NiGa2Al in Cmcm | PET-OMat-S (machine-learned potential) | V/N: 14.9 Å³ per atom
Nb5W4Mo in P4/mmm | r2SCAN meta-GGA | V/N: 16.8 Å³ per atom
GaAlCl4 in P21/c | SevenNet-l3i5 (machine-learned potential) | V/N: 34.3 Å³ per atom
Rb4Cd2PbSn in Amm2 | vdW-DF-cx | V/N: 39.7 Å³ per atom
KPbBr3 in Cmcm | DFT (PBEsol) | V/N: 33.9 Å³ per atom
BeAg2GeTe4 in Fmm2 | DFT (PBEsol) | V/N: 28.0 Å³ per atom
CoPt4Cu5 in P-1 | r²SCAN+rVV10 | V/N: 13.0 Å³ per atom
Cs2Au4AsP in Amm2 | r2SCAN meta-GGA | V/N: 32.5 Å³ per atom
Sc2In2AlGa2N7 in Cm | r2SCAN meta-GGA | V/N: 10.9 Å³ per atom
Y4Ga2O in P21/m | DFT (PBEsol) | V/N: 23.5 Å³ per atom
ordered In0.5Ga0.5Se0.25S0.75 in Fmm2 | PET-OMat-S (machine-learned potential) | V/N: 24.9 Å³ per atom
NbSn2 in I4/mcm | HSE06 hybrid DFT | V/N: 22.2 Å³ per atom; vs measured: NbSn2 (Fddd): volume 22.12 Å³/atom (diffraction)
RbNa2Bi in Pmmn | r²SCAN+rVV10 | V/N: 37.2 Å³ per atom
SrLaBiZrO6 in R3 | SevenNet-l3i5 (machine-learned potential) | V/N: 16.4 Å³ per atom
AuAsO4 in I-4 | r2SCAN meta-GGA | V/N: 13.6 Å³ per atom
Mg8Ru3RhIr2Au2 in Pm | DFT (PBEsol) | V/N: 15.1 Å³ per atom